r2SCAN+rVV10 run on Rb2Y6ThHf3O18 (space group P21/m) finished: net moment = 0.00 μB/atom
r2SCAN meta-GGA run on SrSc7As4S4 (space group Pmmm) finished: highest vibration at Γ, without the longitudinal shift = 317 cm⁻¹
r2SCAN+rVV10 run on YCI (space group C2/m) finished: volume = 24.6 Å³/atom; vs measured: volume = 24.03 Å³/atom (diffraction)
r2SCANh run on barium calcium chromium oxide (Ba2CaCrO6) (space group Fm-3m) finished: calculated band gap = 1.46 eV
r2SCAN meta-GGA run on Co-Ni compound CoNi (space group R-3m), (01-18) slab finished: work function = 4.70 eV
r2SCAN+rVV10 run on BaAg2SiSe4 (space group I222) finished: density = 5.61 g/cm³, energy above competing phases = -13 meV/atom, cohesive energy = 3.94 eV/atom; vs measured: BaAg2SiSe4 (tetragonal, I-42m): density = 5.631 g/cm³ (calculated from X-ray cell)
r2SCAN+rVV10 run on CuGaO2 (space group Pna21) finished: volume = 11.6 Å³/atom; vs measured: volume = 11.90 Å³/atom (293 K, diffraction)
r2SCAN meta-GGA run on Nb2GeB2 (space group Pmmn) finished: bulk modulus = 222 GPa
r2SCAN+U run on MnHf(BO3)2 (space group R-3) finished: net moment = 0.00 μB/atom
r2SCAN meta-GGA run on Sr3Ru2O9 (space group R-3m) finished: density = 5.83 g/cm³, energy above competing phases = 7 meV/atom, cohesive energy = 5.13 eV/atom, states at Fermi level = 0.41 per eV per atom
r2SCAN+rVV10 run on Hg2Cd3SeS4 (space group I-4m2) finished: density = 6.06 g/cm³, energy above competing phases = 20 meV/atom, cohesive energy = 2.60 eV/atom
GGA-PBEsol run on BaIrSi (space group P4/nmm) finished: energy of formation = -0.76 eV/atom
r2SCAN+rVV10 run on In4Sb2Te3 (space group Imm2) finished: calculated least direct gap = 0.37 eV
r2SCANh run on α-PbO2-type manganese(II) fluoride finished: net moment = 0.00 μB/atom
r2SCAN+rVV10 run on La12W4O25Cl10 (space group P1) finished: calculated band gap = 2.82 eV
r2SCAN meta-GGA run on zirconium titanium vanadium nitride (Zr2TiVN4) (space group R-3m) finished: energy of formation = -1.73 eV/atom